Calculated properties

compound, symmetry, case, method, remark, result, lab value
Ba3AlAs3, Cmce, -, GGA-PBEsol, -, a-axis length 19.72 Å; cell length b 6.815 Å; lattice constant c 13.21 Å; crystal density 4.966 g/cm³; mean NN distance 2.835 Å; minimum first-shell distance around Al 2.504 Å, "a = 19.854, b = 6.864, c = 13.285 Å (200 K, diffraction, on the paper's own axes), density = 4.87 g/cm³ (orthorhombic, 200 K, from X-ray cell)"
α-quartz SiO₂, -, +0.8% (0001) biaxial strain, LDA, -, a-axis length 4.891 Å; lattice constant c 5.341 Å; crystal density 2.706 g/cm³; mean NN distance 1.603 Å; minimum first-shell distance around O 1.603 Å; d_max from O to its first coordination shell 1.608 Å, "unstrained SiO2 (low quartz (trigonal), P3121): density = 2.651 g/cm³; unstrained SiO2 (α-quartz, P3121): a = 4.9, c = 5.397 Å (single crystal)"
SrV₂Al₂O₇, P1, -, PBE+U, -, a-axis length 5.226 Å; cell length b 5.413 Å; lattice constant c 7.441 Å, -
Cs₂ZnSeSO₆, R-3m, +1% (0001) biaxial strain, GGA-PBEsol, -, a-axis length 5.577 Å; lattice constant c 41.48 Å; crystal density 4.799 g/cm³; mean NN distance 1.957 Å; minimum first-shell distance around Cs 3.103 Å; d_max from Cs to its first coordination shell 3.777 Å, -
MoCoNiSi₃, R3m, -, GGA-PBEsol, -, a-axis length 3.778 Å; lattice constant c 19.53 Å; crystal density 6.146 g/cm³; mean NN distance 2.331 Å; minimum first-shell distance around Ni 2.318 Å; d_max from Ni to its first coordination shell 2.524 Å, -
Co₂PtPd, Pmmm, -1.5% (001) biaxial strain, GGA-PBEsol, -, a-axis length 2.600 Å; cell length b 3.615 Å; lattice constant c 5.338 Å; crystal density 13.88 g/cm³; mean NN distance 2.593 Å; minimum first-shell distance around Pd 2.600 Å, -
ZnNb₂Se₆, P4₂/mnm, at a pressure of 4 GPa, GGA-PBE, -, a-axis length 6.096 Å; lattice constant c 10.99 Å; crystal density 5.898 g/cm³; mean NN distance 2.522 Å; minimum first-shell distance around Zn 2.483 Å; d_max from Zn to its first coordination shell 2.589 Å, -
ordered ZnSe₀.₅Te₀.₅, R3m, -, GGA-PBE, -, a-axis length 4.213 Å; lattice constant c 20.61 Å; crystal density 5.304 g/cm³; mean NN distance 2.531 Å, -
BaO₆BrCl, Cc, -, GGA-PBEsol, -, a-axis length 12.10 Å; cell length b 8.070 Å; lattice constant c 8.403 Å; crystal density 3.646 g/cm³; mean NN distance 1.715 Å; conventional unit cell angle β 129.3 degrees, -
Al₃S₄, Fd-3m, -, GGA-PBEsol, -, a-axis length 9.995 Å; crystal density 2.783 g/cm³; mean NN distance 2.330 Å; minimum first-shell distance around Al 2.291 Å; d_max from Al to its first coordination shell 2.428 Å, -
Li₄ZrCO₆, C2, at a pressure of 16 GPa, r²SCAN, doubtful, a-axis length 9.070 Å, -
Li2SnWO6, P4/m, at 10 GPa, GGA-PBEsol, -, a-axis length 5.255 Å; lattice constant c 3.838 Å; crystal density 6.462 g/cm³; mean NN distance 1.971 Å; minimum first-shell distance around W 1.876 Å; d_max from W to its first coordination shell 1.919 Å, -
matlockite-type BiOCl, -, +1.5% uniaxial strain parallel to [110], PBE+D3(BJ), -, a-axis length 3.934 Å; lattice constant c 7.263 Å; crystal density 7.697 g/cm³; mean NN distance 2.577 Å; minimum first-shell distance around O 2.337 Å; d_max from O to its first coordination shell 2.337 Å, "unstrained BiOCl (bismoclite, P4/nmm): density = 7.72 g/cm³; unstrained BiOCl (tetragonal, P4/nmm): a = 3.883, c = 7.347 Å"
Mn₂B₂C, Cmcm, -, GGA-PBE, -, a-axis length 3.243 Å; cell length b 17.36 Å; lattice constant c 2.844 Å, -
PbS₂, I4/mcm, -, r²SCAN, -, a-axis length 6.151 Å; lattice constant c 7.550 Å; crystal density 6.309 g/cm³; mean NN distance 2.413 Å; minimum first-shell distance around S 2.071 Å; d_max from S to its first coordination shell 2.071 Å, -
CdHgPCl, Pmm2, -2.4% (010) biaxial strain, GGA-PBE, -, a-axis length 4.546 Å; cell length b 4.413 Å; lattice constant c 5.660 Å; crystal density 5.549 g/cm³; mean NN distance 2.528 Å; minimum first-shell distance around Hg 2.445 Å, -